Simulation summary

At the DFT-PBE level, AuAlSb4O12 (P2/m) ((010) plane strained biaxially by -1.6%) shows a longest O bond length in the first coordination shell of 2.200 Å and a lattice strain Δd/d_0 of the (010) planes of 1.520 %. According to DFT-PBEsol, Cu3In2ScO6 (P-3m1) (constrained to the Cu3In2AlO6 lattice) has a calculated energy gap of 0.65 eV. At the DFT-PBE level, Be (P63/mmc) ((0001) plane strained biaxially by -0.8%) shows a cell volume per atom of 7.7 Å³ per atom. Experiment gives unstrained Be (P63/mmc) a volume of 8.11 Å³/atom (diffraction). According to HSE06@PBE, a free-standing 2D crystal of Mo2SeS3 (uniaxial strain ε_xx = +1.6%, x ∥ shortest lattice vector) has a calculated energy gap of 2.17 eV. At the PET-OMAD-S+D3(BJ) (machine-learned potential) level, MoSSe (P-6m2) (under an applied pressure of 3 GPa) shows a lowest zone-center optical phonon frequency (negative if imaginary) of 44.74 cm^-1. According to DFT-PBEsol, a free-standing 2D crystal of HfSn2STe4Se has a DOS near E_F (about ±0.2 eV) of 0.235 states/eV per atom. According to DFT-PBEsol, a free-standing 2D crystal of AlBCO has a calculated energy gap of 1.23 eV. At the DFT-PBEsol level, MnP-type NiSi shows a cell volume per atom of 11.8 Å³ per atom. Experiment gives it a volume of 12.15 Å³/atom (diffraction). According to DFT-PBEsol, GeSb2Te4 (R-3m) (+1.2% biaxial strain in the (0001) plane) has an elastic strain energy of 1.777 meV/atom and a mean in-plane stress σ_∥ (positive = tensile) of 0.707 GPa. According to DFT-PBEsol, Y2GaN3 (I4/mmm) has a bulk elastic modulus of 164 GPa. At the LDA (VWN) level, HfVGe2 (R-3m) (constrained to the HfTiGe2 lattice) shows a net magnetic moment μ of 0.15 Bohr magnetons per atom. According to DFT-PBE, InPt (Pm-3m) has a DOS near E_F (about ±0.2 eV) of 0.366 states/eV per atom and a Fermi velocity averaged over the Fermi surface of 9.958 10⁵ m/s.